Calculated properties

With r2SCAN+SOC, we obtain for a (10-11) slab of Ba2Au3 [R-3m] (slab thickness = 12.2 Å) an E_vac − E_F of 1.91 eV.

Calculations on a neutral H interstitial in YAg6Al4 [P-6m2] (33-atom cell) with r2SCAN+SOC yield a density of states within about 0.4 eV of the Fermi energy of 0.286 states/eV per atom.

Calculations on a (001) film of BaCaSn (about 10 Å thick, with Pd for the outermost Ba) with PBEsol yield a density of states within about 0.2 eV of the Fermi energy of 0.577 states/eV per atom.

With HSEsol+SOC, we obtain for a (100) slab of CaPt3P [I4mm] (slab thickness = 4.0 Å) a density of states within about 0.2 eV of the Fermi energy of 0.275 states/eV per atom.

With r2SCAN+SOC, we obtain for AgCdInSe3 [Cm] (remark: doubtful: it includes the strain energy of another functional's geometry) a ΔH_f of -0.60 eV atom⁻¹.

Calculations on Nb-site Ce (Ce_Nb) (site 2 of 2) in beta-BiNbO4 (substitution level 1/4) with PBEsol yield a unit-cell edge length a of 5.475 Å, a lattice parameter b of 7.706 Å, a length of lattice vector c of 7.837 Å, an average distance from the dopant site to its 6 nearest neighbors of 2.250 Å and a change in average atomic volume of 1.221 %.

With r2SCAN+SOC, we obtain for a (010) slab of SrZnSn2 [P21/m] (slab thickness = 4.5 Å) an E_vac − E_F of 4.05 eV.

Calculations on Zn-site Pt (Pt_Zn) in cubic ZnSe (substitution level 1/16) with r2SCAN yield a unit-cell edge length a of 5.671 Å, an average distance from the dopant site to its 4 nearest neighbors of 2.494 Å and a change in average atomic volume of 0.309 %.

With EV93, we obtain for the (001) surface of Li2O [P42/mnm] (10.7 Å film) an ionisation energy of 4.51 eV.

Calculations on CsKNa2Se2 [P4mm] with PET-OMat-S (machine-learned potential) yield an average volume per atom of 32.6 Å³/atom.

With N12, we obtain for LuScInF7 [Immm] a strong-absorption edge at α = 10 × 10⁴ cm⁻¹ of 4.765 eV, a reflectance at 589 nm of 7.086 %, a 589 nm refractive index of 1.726, an Im(ñ) at 589 nm of 0.000, a 193 nm refractive index of 1.400 and an Im(ñ) at 193 nm of 0.314.

With r2SCAN, we obtain for FeB-type TiB an average volume per atom of 10.6 Å³/atom. When it is measured, the volume is 10.67 Å³/atom (diffraction).